Computed values

Within PBEsol, NbNi2Al3 (space group P4/mmm) (remark: without LO-TO splitting) is found to have an ω$_{max}$(Γ) of 367 cm^-1.

the trigonal LaCuS$_2$(11$\bar{2}$0) surface (space group P3m1) (6.1 Å film) was studied in r2SCAN, where its γ$_{surf}$ equals 0.6 J m⁻².

Within MS0, a freestanding sheet of trigonal Ge$_2$Bi$_2$Se$_5$ (space group P$\bar{3}$m1) (2 layers) is found to have a conduction band minimum below the vacuum level of 4.7 eV.

Within BEEF-vdW, Ni$_{Cu}$ in tetragonal Ti$_2$FePt$_2$CuAl$_2$ (space group P$\bar{4}$m2) (1 in 4) is found to have a near-Fermi-level density of states (DOS, window half-width ≈ 0.4 eV) of 0.557 states/eV per atom, a spin polarisation in the vicinity of the Fermi level of 20.09 %, a total magnetic moment per cell of 5.948 μ_B and a largest atomic spin magnetic moment of 1.626 μ_B.

Within SevenNet-l3i5 (machine-learned potential), tetragonal Ta$_4$WCr (space group P4/mmm) is found to have an incompressibility of 214 GPa.

O substituting for S (site 1 of 3) in Ti3InS6 (space group P-3m1) (1 in 24) was studied in PBEsol+DMFT, where its highest long-lived on-site d-electron moment in the paramagnetic (PM) phase equals 0.159 μ_B and its largest instantaneous d-electron local moment equals 1.496 μ_B.

O$_{i}$ (q = 0) in rhombohedral ZnIn$_2$TiO$_6$ (space group R3) (40-atom cell) was studied in HSE06, where its calculated widest gap in the density of states around E$_F$ equals 4.128 eV and its calculated HOMO-LUMO gap equals 4.128 eV.

Bi$_{S}$ (next to 1 Sb) in a sheet of SbS$_2$ (1 in 20) was studied in HSE03 (remark: doubtful: the cells may differ in a second way, such as a distortion that only some of them made, so their differences needn't come from the stated change), where its ionization potential equals 4.9 eV.

The (010) surface of YWO4 (space group Cmmm) (13.8 Å film) was studied in PBEsol, where its γ$_{surf}$ equals 0.6 J m⁻².

Within r2SCAN, Zn substituting for Al in CsAlF4 (space group P-62m) (1 in 6) is found to have an a-axis lattice constant of 9.455 angstrom, a unit cell dimension c of 3.775 angstrom, an average of the 6 shortest interatomic distances from the doping site of 1.926 angstrom and a lattice volume change on a per-atom basis of 1.109 %.

Within PBEsol, a neutral Mg vacancy (8-fold site) in Mg3Pd4Al2 (space group P-3m1) (36-atom cell, from the pure elements) is found to have a defect formation enthalpy ΔH$_f$ of 2.0 eV.

Within r2SCAN, Y$_{Ir}$ (site 2 of 2) in tetragonal FeIr$_3$ (space group P4/mmm) (1 in 24) is found to have a near-Fermi-level density of states (DOS, window half-width ≈ 0.4 eV) of 0.892 states/eV per atom and a largest atomic spin magnetic moment of 3.120 μ_B.

the orthorhombic Cd$_2$ZnSe$_3$(110) surface (space group Cmc2$_1$) (12.3 Å film) was studied in r2SCAN, where its conduction band minimum below the vacuum level equals 4.2 eV.

Within r2SCAN+SOC, the (100) surface of WMo (space group P4/nmm) (4.4 Å film) is found to have a WF of 4.5 eV.

Within HSE06, monoclinic In$_2$AlSb$_3$ (space group Cm) (remark: doubtful: it includes the strain energy of another functional's geometry) is found to have a formation enthalpy of 0.0 eV per atom.

tetragonal PbCd$_3$Se$_4$ (space group I$\bar{4}$2m) was studied in r2SCAN, where its elastic stiffness coefficient c$_{33}$ equals 52.70 GPa, its elastic stiffness coefficient c$_{44}$ equals 3.29 GPa, its polycrystalline Poisson's ratio ν (Hill average) equals 0.448, its longitudinal sound speed in the polycrystalline material equals 3.054 km s⁻¹, its transverse acoustic velocity v$_T$ in polycrystalline form equals 0.941 km s⁻¹ and its elastic Debye temperature θ$_D$ equals 101.1 K.

monoclinic ZrSe$_2$I$_2$ (space group C2/m) was studied in HSE06+D3, where its a-axis lattice constant equals 7.294 angstrom, its unit-cell parameter b equals 12.76 angstrom, its unit cell dimension c equals 7.676 angstrom, its mass density equals 4.991 g/cm³, its average nearest-neighbor distance equals 2.648 angstrom and its cell angle beta (conventional cell) equals 110.4 deg.

Within EV93, As$_{Se}$ (next to 1 Cu and 1 Nb) in monoclinic KCu$_2$NbSe$_4$ (space group Pm) (1 in 16) is found to have a calculated widest gap in the density of states around E$_F$ of 1.071 eV and a calculated HOMO-LUMO gap of 0.316 eV.

the monoclinic RbAgS$_3$(001) surface (space group C2/c) (7.0 Å film) was studied in PBEsol, where its γ$_{surf}$ equals 0.1 J m⁻².

the trigonal HgBi$_2$(10$\bar{1}$1) surface (space group P$\bar{3}$m1) (9.4 Å film) was studied in r2SCAN, where its γ$_{surf}$ equals 0.3 J m⁻².

Within HSE06, V$_{O}$ (q = 0) (site 2 of 4) in orthorhombic Cd$_2$BiAsO$_6$ (space group Cmc2$_1$) (40-atom cell, from the pure elements) (remark: doubtful: it includes the strain energy of another functional's geometry) is found to have a defect formation enthalpy ΔH$_f$ of 2.3 eV.

A (010)-oriented slab of ScTiGe$_4$ (about 9 Å thick (on the ordered crystal's own axes), with La for the outermost Sc) was studied in PBEsol, where its net magnetic moment μ equals 0.0 Bohr magnetons per atom.

tetragonal Sc$_3$Cu$_2$Zn (space group P4/mmm) was studied in PBEsol, where its near-Fermi-level density of states (DOS, window half-width ≈ 0.4 eV) equals 0.863 states/eV per atom.

Within r2SCAN, orthorhombic Rb$_2$PdBr$_2$ClI (space group Amm2) is found to have a conduction-band effective mass of 0.89 m0.

A vanadium-for-Mo substitution (next to 2 S, 3 Se and 1 Te) in monoclinic Mo$_4$S$_2$Se$_5$Te (space group Pm) (1 in 16) was studied in rVV10, where its calculated widest gap in the density of states around E$_F$ equals 0.458 eV and its calculated HOMO-LUMO gap equals 0.000 eV.

the tetragonal IrRh$_2$Pt(110) surface (space group P4/mmm) (3.8 Å film) was studied in TM (remark: doubtful: it includes the strain energy of another functional's geometry), where its γ$_{surf}$ equals 3.0 J m⁻².

As$_{Se}$ (site 1 of 2) in orthorhombic Ga$_2$SeS (space group Pmn2$_1$) (1 in 8) was studied in rVV10, where its energy of substitution equals 1.4 eV.

Within AM05, tetragonal ScAsS (space group P4/nmm) is found to have a calculated HOMO-LUMO gap of 0.000 eV.

Ga$_{N}$ (q = 0) (next to 1 Ga) in tetragonal Ca$_2$InGaN$_2$ (space group P4mm) (24-atom cell) was studied in HSE06, where its near-Fermi-level density of states (DOS, window half-width ≈ 0.4 eV) equals 0.169 states/eV per atom.

cubic cesium silver iron chloride was studied in EV93 (remark: not the ground state; doubtful), where its hole eff. mass (directional harmonic avg.) equals 0.768 m0.

Within optB86b-vdW, L10 NiFe (space group P4/mmm) is found to have a net magnetic moment μ of 1.6 Bohr magnetons per atom. Experimentally, Fe0.5Ni0.5 (alloy, Fm-3m) has a saturation moment per atom of 1.65 μB (magnetisation).

Within HISS, the orthorhombic Y$_6$Au$_5$Sn(010) surface (space group Cmmm) (22.8 Å film) (remark: doubtful: it includes the strain energy of another functional's geometry) is found to have a γ$_{surf}$ of 1.1 J m⁻².